Computed values

We ran PBE on Zn2CaAs2 (P-3m1) and found that its theoretical density is 4.966 g cm⁻³, its average distance from each atom to its closest neighbor is 2.640 angstrom, its lattice parameter along the a axis is 4.194 angstrom, its unit cell dimension c is 7.040 angstrom and its avg. NN distance at the Ca site (6 neighbors) is 3.026 angstrom. Experiment gives it a density of 5.06 g/cm³ (CaAl2Si2 type, X-ray density, X-ray diffraction) and a = 4.162, c = 7.01 Å (diffraction).